DFT results

According to r²SCAN, trigonal BaSi2 [P-3m1] (-1.6% uniaxial strain along [11-20]) has a D(E) averaged from about 0.2 eV below to about 0.2 eV above E_F of 0.284 states/eV per atom, a mean Fermi velocity ⟨v_F⟩ of 5.730 10⁵ m/s, a direction-averaged Drude plasma frequency of 3.374 eV, a (ρλ)_avg over directions of 28.83 10⁻¹⁶ Ω m², a total energy per atom referenced to zero strain of 1.850 meV/atom and an applied uniaxial stress (σ > 0 for tension) of -1.565 GPa.

At the r2SCAN+D3(BJ) level, TiMoSSe3 [P3m1] (+1.6% biaxial strain in the (0001) plane, other dimensions held) shows a minimum optical phonon frequency ω_min at the Γ point (imaginary modes negative) of 24.21 cm-1.

At the evGW0@r2SCAN level, Pb5S2Se3 [I4/mmm, No. 139] (+1.5% biaxial strain in the (001) plane) shows a computed smallest valence-to-conduction band gap at the same k-point of 0.761 eV.

According to HISS, LuCoSi [P4/nmm] has a D(E) averaged from about 0.2 eV below to about 0.2 eV above E_F of 0.264 states/eV per atom.

According to GW (G₀W₀@HSE06), Li6OTe2 [Fm-3m, No. 225] has a computed band gap E_g of 2.29 eV.

At the MACE-MPA-0 (machine-learned potential) level, Mg2NiO3 [Immm, No. 71] (-1.5% uniaxial strain along [100], other dimensions held) shows a frequency of the highest optical mode at Γ in the computed cell of 524.8 cm-1, a total energy per atom referenced to zero strain of 2.141 meV/atom and an applied uniaxial stress (σ > 0 for tension) of -4.790 GPa.

According to r²SCAN, CoPt2Ni [P2/m] (-1.2% biaxial strain in the (001) plane) has a D(E) averaged from about 0.2 eV below to about 0.2 eV above E_F of 0.607 states/eV per atom, a mean Fermi velocity ⟨v_F⟩ of 4.503 10⁵ m/s, a spin polarisation in the vicinity of the Fermi level of -45.55 %, a maximum site-projected spin moment of 2.104 Bohr magnetons, a total energy per atom referenced to zero strain of 5.783 meV/atom and a ⟨σ_∥⟩ (tension positive) of -5.796 GPa.

At the MACE-MPA-0 (machine-learned potential) level, Ga5N2P2As [Imm2, No. 44] (remark: without LO-TO splitting) shows a highest phonon wavenumber at q = 0 (without LO–TO splitting) of 412 cm-1.

At the HSEsol level, PbGe4C [P3m1] shows a computed band gap E_g of 0.00 eV.

According to LAK, Cu2PtNiAl2 [P4mm] has a computed band gap E_g of 0.00 eV.

According to HSE06, Cu2CdSnSeTe3 [Cm, No. 8] (+1.5% uniaxial strain along [010]) has a computed smallest valence-to-conduction band gap at the same k-point of 0.647 eV, a total energy per atom referenced to zero strain of 1.171 meV/atom and an applied uniaxial stress (σ > 0 for tension) of 0.862 GPa.

At the LDA level, SnGe3O4 [P1, No. 1] (+2.25% biaxial strain in the (001) plane, other dimensions held) shows a computed band gap E_g of 1.61 eV.

According to rSCAN, Y2CuAl [P4/mmm, No. 123] has a D(E) averaged from about 0.2 eV below to about 0.2 eV above E_F of 0.657 states/eV per atom and a mean Fermi velocity ⟨v_F⟩ of 3.660 10⁵ m/s.

According to HSE06, WSnS2Te2 [C2, No. 5] has a lattice parameter a of 9.081 angstrom, a unit-cell parameter b of 10.31 angstrom, a unit-cell edge length c of 6.781 angstrom, a calculated density of 4.174 g/cm^3, an average nearest-neighbor distance of 2.392 angstrom and a conventional unit cell angle β of 128.8 °.

According to r²SCAN, chalcopyrite copper indium telluride (-0.5% biaxial strain in the (110) plane) has a V/N of 30.1 Å³/atom. Experiment gives unstrained CuInTe2 (I-42d) a volume of 29.33 Å³/atom (diffraction).

According to HSE06, Mg2NiCu3 [R-3m, No. 166] has a minimum optical phonon frequency ω_min at the Γ point (imaginary modes negative) of 88.80 cm-1.